We ran MACE-MPA-0 (machine-learned potential) on VTaC2 [P4/mmm] and found that its volume is 10.2 Å³/atom.
We ran PBEsol on W2MoO9 [Cmmm] (+1.5% [001] uniaxial strain, lateral dimensions fixed) and found that its mean distance to the nearest neighbour is 1.908 Å, its shortest distance from O to its first shell of neighbours is 1.897 Å and its longest distance from O to its first shell of neighbours is 1.930 Å.
We ran r²SCAN on Sn2Si2CGe3 [Pm] and found that its lattice constant a is 5.568 Å, its lattice constant b is 3.922 Å, its lattice constant c is 7.842 Å, its density is 5.076 g/cm³, its mean distance to the nearest neighbour is 2.225 Å and its β of the conventional cell is 90.28 °.
When La2HgPbSi2 [Imm2] (+1.5% strain applied along the [100] axis) is calculated with r²SCAN, the density of states within about 0.2 eV of the Fermi level is 0.327 states/eV per atom.
We ran PBE on SnGe3Te4 [C2/m] (remark: doubtful: it includes the strain energy of another functional's geometry) and found that its formation energy is -0.12 eV/atom.
We ran revPBE on orthorhombic ruthenium diboride (-2.4% [100] uniaxial strain, lateral dimensions fixed) and found that its density of states within about 0.2 eV of the Fermi level is 0.196 states/eV per atom.
We ran r²SCAN+D3(BJ) on MoSeS [C2/m] and found that its volume is 19.2 Å³/atom.
When TaNbN2 [P-6m2] ((0001)-plane biaxial strain: -3.6%, cell clamped out of plane) is calculated with r²SCAN, the calculated band gap is 0.00 eV.
When Y2PtSnO6 [R-3] (in the La2PtSnO6 lattice) is calculated with LDA, the density of states within about 0.2 eV of the Fermi level is 0.645 states/eV per atom.
We ran HSEsol on CdHgSeTe [P3m1] (-2% equibiaxial strain in (0001)) and found that its calculated band gap is 0.00 eV.
When tin [Cmce] is calculated with SevenNet-0 (machine-learned potential), the volume is 28.3 Å³/atom. As measured, Sn (I41/amd) has a volume of 27.05 Å³/atom (diffraction).
We ran r²SCAN on Cs2MoNaF6 [Fm-3m] (+2.4% biaxial strain in the (111) plane) and found that its lowest optical phonon at the zone centre (negative if imaginary) is 68.87 cm⁻¹.
We ran MACE-MPA-0 (machine-learned potential) on KNbNCl [P-6m2] and found that its volume is 16.7 Å³/atom.
We ran r²SCAN on LaSO [Cmce] (-1.5% biaxial strain in the (001) plane) and found that its lattice constant a is 13.06 Å, its lattice constant b is 5.855 Å, its lattice constant c is 6.005 Å, its density is 5.411 g/cm³, its mean distance to the nearest neighbour is 2.281 Å and its shortest distance from La to its first shell of neighbours is 2.379 Å. In experiments on LaSO (Cmce), a = 13.215, b = 5.943, c = 5.938 Å (diffraction, on the paper's own axes).
When Rh2NiCu [Cm] (-0.75% strain applied along the [100] axis) is calculated with PET-OMat-S (machine-learned potential), the energy relative to the unstrained cell is 0.407 meV/atom and the uniaxial stress, positive in tension is -1.304 GPa.
We ran PBE on TiSiO4 [R-3m] (at 2 GPa) and found that its hole mass (harmonic mean over directions) is 1.143 m_e.